First-principles data

Q: What does TM give for GaRhV6 (space group Pm-3)?
A: The DOS within ~0.4 eV of EF is 1.091 states/eV per atom.

Q: What does MS-PBEl give for Hf4PdCu (space group Cmmm)?
A: The DOS within ~0.4 eV of EF is 0.617 states/eV per atom.

Task: estimate the PET-OMat-S (machine-learned potential) result for AgCdP2Sc (space group P3m1).
Answer: bulk modulus B 81 GPa

Task: estimate the PET-MAD-S 1.6 (machine-learned potential) result for AsHfV2 (space group Cmcm).
Answer: Hill shear modulus 62.93 GPa, Hill Young's modulus EH 165.7 GPa, highest Γ-point phonon frequency of the simulation cell 333.6 cm⁻¹, Hill-averaged Poisson ratio 0.317, polycrystalline longitudinal sound velocity 5.006 km s⁻¹ and speed of sound (shear waves, polycrystal) 2.594 km s⁻¹

Q: What does PBEsol give for HfO3Zn (space group R3c)?
A: The hole conductivity effective mass (directional harmonic mean) is 2.679 mₑ.

Q: What does HSE06 give for CaSSeY (space group P4/mmm) (1 + 1 superlattice)?
A: The computed band gap is 0.00 eV.

Task: estimate the r2SCAN result for AgAsSe (space group Pnma).
Answer: volume 25.6 Å³ per atom

Task: estimate the PBEsol result for AlBe4Co (space group F-43m).
Answer: median photon energy of the optical transitions 2.258 eV, Hill-averaged Poisson ratio 0.111, polycrystalline longitudinal sound velocity 9.897 km s⁻¹, speed of sound (shear waves, polycrystal) 6.548 km s⁻¹ and θD^el 1038 K

Q: What does PET-OMat-S (machine-learned potential) give for ordered Cs0.5Rb0.5ZnP (space group P-3m1)?
A: The bulk modulus B is 33 GPa.

Task: estimate the TM result for LaNRh2Si2 (space group I4/mmm) (remark: doubtful: it includes the strain energy of another functional's geometry).
Answer: ΔHf -1.20 eV/atom

Task: estimate the WC result for BCRu (space group Pmm2) (1 + 1 superlattice).
Answer: computed band gap 0.00 eV

Task: estimate the MACE-MPA-0 (machine-learned potential) result for AuPd4 (space group Immm).
Answer: ΔHf -0.03 eV/atom

Task: estimate the OFR2 result for rock-salt InSb.
Answer: volume 27.4 Å³ per atom
When InSb (F-43m) is measured, the volume is 33.98 Å³/atom (diffraction).

Q: What does PBEsol give for RbZnP (space group P63/mmc)?
A: The ΔHf is -0.41 eV/atom.

Q: What does r2SCAN give for Mn3RhZr4 (space group P4/mmm)?
A: The ΔHf is -0.24 eV/atom.

Task: estimate the PBEsol+DMFT result for Cu6Ir2NiPt (space group Pm).
Answer: computed band gap 0.00 eV

Q: What does PET-OMAD-S (machine-learned potential) give for CN2Zn (space group R-3m)?
A: The elastic stiffness c44 is 7.49 GPa, the highest Γ-point phonon frequency of the simulation cell is 2056 cm⁻¹ and the Hill-averaged Poisson ratio is 0.389.

Q: What does LDA give for MnRhZn2 (space group P4/mmm)?
A: The net spin moment is 0.96 μ_B/atom.

Q: What does optB86b-vdW give for RuV5 (space group Cmmm)?
A: The DOS within ~0.4 eV of EF is 1.043 states/eV per atom.

Task: estimate the PBEsol result for Pt2Si (space group I4/mmm).
Answer: DOS within ~0.4 eV of EF 0.270 states/eV per atom, elastic stiffness c11 315.7 GPa, elastic stiffness c12 219.1 GPa, elastic stiffness c44 65.02 GPa, Hill-averaged Poisson ratio 0.364 and polycrystalline longitudinal sound velocity 4.619 km s⁻¹

Task: estimate the r2SCAN result for B4Co3Ir3Sc2 (space group P6/mmm) (2 + 2 superlattice).
Answer: ΔHf -0.52 eV/atom

Task: estimate the HSE06 result for Bi2O8TaV (space group I-4m2) (1 + 1 superlattice).
Answer: ΔHf -2.07 eV/atom

Task: estimate the r2SCAN+rVV10 result for ordered Mg0.5Zn0.5S (space group P3m1) (2 + 2 superlattice).
Answer: me* 0.23 mₑ

Task: estimate the PBEsol+DMFT result for LuNi4Sb2Y (space group P-6m2) (1 + 1 superlattice).
Answer: computed band gap 0.00 eV

Q: What does HSE06 give for HfZrNi2Cu2Al2 (space group P-3m1) (2 + 2 superlattice)?
A: The ΔHf is -0.51 eV/atom.

Q: What does HSE06 give for ordered Sc0.5Ga0.5N (space group Pmc2_1) (remark: doubtful: it includes the strain energy of another functional's geometry)?
A: The ΔHf is -1.17 eV/atom.

Q: What does r2SCAN give for Co2Mn2PbSnZr2 (space group Pmn2_1) (2 + 2 superlattice) (remark: doubtful: the cells may be in different spin or electronic states, so their differences needn't come from the stated change)?
A: The net spin moment is 1.13 μ_B/atom.

Task: estimate the HSE06+D3 result for a sheet of VSe2H (two layers, parallel, Se over V).
Answer: ionization energy 5.93 eV

Q: What does optB88-vdW give for ordered Cs0.5Rb0.5CdSb (space group P4mm)?
A: The volume is 36.8 Å³ per atom.

Q: What does PBEsol give for IrRu3 (space group P6_3/mmc)?
A: The DOS within ~0.4 eV of EF is 0.828 states/eV per atom.

Task: estimate the PBEsol result for RuWCo2 (space group Pmm2) (1 + 1 superlattice).
Answer: ΔHf -0.02 eV/atom

Task: estimate the r2SCAN result for fluorite CeO2.
Answer: polycrystalline longitudinal sound velocity 6.451 km s⁻¹, speed of sound (shear waves, polycrystal) 3.316 km s⁻¹ and θD^el 465.5 K
Experiment gives CeO2 (Fm-3m) a longitudinal speed of sound of 6.357 km/s (cubic fluorite, ceramic, ultrasonic time of flight in Paris-Edinburgh press), a transverse speed of sound of 3.39 km/s (cubic fluorite, ceramic, ultrasonic time of flight in Paris-Edinburgh press) and a Debye temperature of 455 K (polycrystal, calorimetric, T^3 term of the heat capacity below 10 K).